Calculated properties

| Crystal | Symmetry | Case | Theory | Remark | Result | experiment |
|---|---|---|---|---|---|---|
| α-PbO2-type GeO2 | Pbcn | - | PBEsol | - | static dielectric constant 14.1 | GeO2 (P42/mnm): static permittivity = 14.5 (single crystal, in the basal plane, infrared reflectance) |
| Mg3ZnO4 | R-3m, #166 | - | PBE+D4 | - | volume 9.5 Å³ per atom | - |
| Pb2ScTaO6 | Fm-3m, #225 | with the lattice vectors of Pb2TlTaO6 | PBE | - | mean distance to the nearest neighbour 2.237 Å; mean distance from the Sc site to its 6 nearest neighbours 2.169 Å | - |
| TiFeCl6 | R3 | - | PBE0 | - | calculated band gap 2.54 eV | - |
| HfGeO4 | I-4m2, #119 | - | PBEsol | - | density 7.042 g/cm³; mean distance to the nearest neighbour 1.933 Å; lattice constant a 3.826 Å; lattice constant c 10.15 Å; mean distance from the Ge site to its 6 nearest neighbours 1.932 Å | - |
| In7GaP6As2 | Pm | - | MACE-MPA-0+D3(BJ) (machine-learned potential) | - | formation energy -0.20 eV per atom | - |
| ReO3-type WO3 | - | - | PBE | doubtful | mean electron effective mass 0.24 electron masses | WO3 (P21/c): electron mass = 0.9 m_e (298 K, approximate value) |
| R8 Si | - | - | PET-OMAD-S (machine-learned potential) | - | elastic constant C44 37.16 GPa; Poisson's ratio (Hill average) 0.287; Vickers hardness (empirical estimate) 6.185 GPa; longitudinal speed of sound in a polycrystal 7.196 km/s; transverse speed of sound in a polycrystal 3.934 km/s; elastic Debye temperature 501.9 K | Si (Fd-3m): Poisson's ratio = 0.23 (polycrystal), microindentation hardness = 1150 kgf/mm², longitudinal speed of sound = 9 km/s (anisotropic), transverse speed of sound = 5.84 km/s (approximate, anisotropic), Debye temperature = 636 K (calorimetric, near 0 K, from T^3 law) |
| In2Al3As4Sb | R3m, #160 | - | PET-OMat-S+D3(BJ) (machine-learned potential) | without LO-TO splitting | highest zone-center phonon frequency 366 cm⁻¹ | - |
| elpasolite Rb2KInF6 | - | +3.6% equibiaxial strain in (001), other strain components zero | SevenNet-l3i5 (machine-learned potential) | - | energy relative to the unstrained cell 10.94 meV/atom; mean in-plane stress, positive in tension 2.163 GPa | - |
| NbMoRu3Co3 | Pm, #6 | - | LDA | - | density of states within about 0.2 eV of the Fermi level 0.939 states/eV per atom | - |
| CoIrNi2Si4 | Pm, #6 | - | GFN1-xTB (tight binding) | - | lowest optical phonon at the zone centre (negative if imaginary) 93.53 cm⁻¹ | - |
| alpha-Ga2O3 | R-3c, #167 | (0001) biaxial strain, ε = +1.2% | HSE06@PBE | - | calculated band gap 4.27 eV | unstrained Ga2O3 (α, corundum, R-3c): band gap = 5.1 eV |
| Na3VO4 | I-42m, #121 | - | r2SCAN0 | - | calculated smallest direct gap 6.794 eV | - |
| Nb3Ga | Pm-3n, #223 | with the lattice vectors of V3Ga | r2SCAN | - | mean distance to the nearest neighbour 2.450 Å; mean distance from the Nb site to its 14 nearest neighbours 2.765 Å | - |
| In4GaSb3As2 | Imm2, #44 | - | SCAN | doubtful: it includes the strain energy of another functional's geometry | formation energy -0.22 eV per atom | - |
| MgZnO2 | C2, #5 | - | MACE-MPA-0 (machine-learned potential) | - | volume 12.3 Å³ per atom | - |
| InSbSe3 | R3m, #160 | - | rVV10 | - | hole mass (harmonic mean over directions) 0.365 m_e; shear modulus (Hill average) 12.57 GPa; Young's modulus (Hill average) 33.94 GPa; elastic constant C11 72.87 GPa; elastic constant C12 39.11 GPa | - |
| Zr4AlCd | P-6m2, #187 | - | rSCAN | - | density of states within about 0.2 eV of the Fermi level 0.764 states/eV per atom | - |
| Co4PtSi10 | C2/m, #12 | - | MACE-MPA-0 (machine-learned potential) | - | bulk modulus 170 GPa | - |
| CeRuSi | P4/nmm, #129 | - | MACE-MPA-0 (machine-learned potential) | - | formation energy -0.76 eV per atom | - |
| EuCaMn4P4 | P2/m, #10 | - | PBE | - | formation energy -0.75 eV per atom | - |
| Cd2ZnTe3 | Imm2, #44 | ε_[001] = +0.75%, uniaxial | bond-order (force field) | - | volume 31.7 Å³ per atom | - |
| In6P2As3Sb | P3m1, #156 | +3% equibiaxial strain in (0001), other strain components zero | PET-OMAD-S (machine-learned potential) | - | energy relative to the unstrained cell 16.91 meV/atom; mean in-plane stress, positive in tension 3.729 GPa | - |